r2SCAN+rVV10 predicts that orthorhombic EuIBr (space group Pnma) (for T = 300 K) has a cubic anharmonicity of the forces at classical thermal amplitudes as a percentage of the harmonic term of 20, a percentage share of four-phonon interactions in the scattering of heat-conducting phonons of 12 and a coherence contribution to lattice thermal conductivity in percent of 15.
r2SCAN+SOC predicts that holes in monoclinic phosphoryl nitride (PON) (space group Cc) has a thermopower at 300 K for a doping level of 1e+18 cm⁻³ of 577 μV/K, a thermopower at 300 K for a doping level of 1e+19 cm⁻³ of 380 μV/K, a thermopower at 300 K for a doping level of 1e+20 cm⁻³ of 194 μV/K and a thermopower at 300 K for a doping level of 1e+21 cm⁻³ of 83 μV/K.
r2SCAN+SOC predicts that electrons in MgSnTe2 (space group R-3m) (remark: The undoped crystal's own electrons and holes change the coefficient by 10 μV/K or more up to 10²⁰ per cm³ at 300 K, up to 10²⁰ at 600 K and up to 10²⁰ at 900 K, and the second set's often at heavier doping and lower temperature too. Those values hang on the overlap, and on giving electrons and holes the same relaxation time. r2SCAN can close a real gap. HSE06 gives these bands no gap) has a thermopower at 300 K for a doping level of 1e+18 cm⁻³ of -65 μV/K, a thermopower at 300 K for a doping level of 1e+19 cm⁻³ of -76 μV/K, a thermopower at 300 K for a doping level of 1e+20 cm⁻³ of -98 μV/K and a thermopower at 300 K for a doping level of 1e+21 cm⁻³ of -33 μV/K.
r2SCAN+SOC gives electrons in the conduction band of orthorhombic germanium(IV) sulfide (space group Fdd2) a thermopower at 900 K for a doping level of 1e+18 cm⁻³ of -741 μV/K, a thermopower at 900 K for a doping level of 1e+19 cm⁻³ of -542 μV/K, a thermopower at 900 K for a doping level of 1e+20 cm⁻³ of -345 μV/K and a thermopower at 900 K for a doping level of 1e+21 cm⁻³ of -153 μV/K.
r2SCAN+U gives monoclinic BaMn2O4 (space group P21/m) (for T = 300 K) a median phonon group velocity (heat-carrying modes, κ_max direction) of 3.2 km s⁻¹ and a median phonon lifetime (heat-carrying modes, κ_max direction) of 2.0 ps.
r2SCAN predicts that triclinic TlC4O2F2 (space group P-1) has a volume per atom of 13.5 Å³ per atom. When TlC4O2F2 (P-1) is measured, the volume is 13.59 Å³/atom (293 K, diffraction).
r2SCAN+U and HSE06 gives triclinic LuV2O6 (space group P-1) an optical dielectric constant of 4.87, an ionic contribution to the dielectric constant of 12.6, a refractive index (RI) of 2.21, a refractive index anisotropy (Δn) of 0.217, a sub-bandgap reflectance of 0.142 and an electronic contribution to the polarizability of 14.1 Å³ per formula unit.
r2SCAN gives NaLa2TaO6 (space group P21/c) (at 300 K) a κL ∥ a (within one 100 nm grain) of 1.8 W m⁻¹ K⁻¹, a single-grain lattice thermal conductivity κl (b axis, 100 nm grain) of 1.6 W m⁻¹ K⁻¹ and a single-grain lattice thermal conductivity κl (c axis, 100 nm grain) of 1.5 W m⁻¹ K⁻¹.
HSE06+SOC predicts that holes in Hg2Cr2O8·H2O (space group C2/c) has a thermopower at 600 K for a doping level of 1e+18 cm⁻³ of 768 μV/K, a thermopower at 600 K for a doping level of 1e+19 cm⁻³ of 570 μV/K, a thermopower at 600 K for a doping level of 1e+20 cm⁻³ of 372 μV/K and a thermopower at 600 K for a doping level of 1e+21 cm⁻³ of 174 μV/K.
r2SCAN gives BeGeP2 (space group I-42d) (at 600 K) a κph of 31 W m⁻¹ K⁻¹, a lattice thermal conductivity κ_pure of isotopically pure material of 34 W m⁻¹ K⁻¹, a lattice thermal conductivity including grain-boundary scattering (100 nm grains) of 11 W m⁻¹ K⁻¹, a lattice thermal diffusivity of 14 mm²/s, an isochoric heat capacity per unit volume of 2.22 MJ/(m³ K) and a heat-capacity-weighted anharmonic phonon linewidth as a percentage of frequency of 0.61.
HSE06+SOC gives holes in α-cadmium(II) chromate a thermopower at 900 K for a doping level of 1e+18 cm⁻³ of 745 μV/K, a thermopower at 900 K for a doping level of 1e+19 cm⁻³ of 547 μV/K, a thermopower at 900 K for a doping level of 1e+20 cm⁻³ of 353 μV/K and a thermopower at 900 K for a doping level of 1e+21 cm⁻³ of 187 μV/K.
r2SCAN+SOC gives holes in tetragonal MgHg2CdSe4 (space group I-42m) (remark: The undoped crystal's own electrons and holes change the coefficient by 10 μV/K or more up to 10¹⁸ per cm³ at 600 K and up to 10¹⁹ at 900 K, and the second set's often at heavier doping and lower temperature too. Those values, of which some even have their sign reversed, hang on the gap, and on giving electrons and holes the same relaxation time. r2SCAN usually makes a gap too narrow. HSE06 gives these bands a gap of 1.03 eV) a thermopower at 300 K for a doping level of 1e+18 cm⁻³ of 514 μV/K, a thermopower at 300 K for a doping level of 1e+19 cm⁻³ of 320 μV/K, a thermopower at 300 K for a doping level of 1e+20 cm⁻³ of 149 μV/K and a thermopower at 300 K for a doping level of 1e+21 cm⁻³ of 54 μV/K.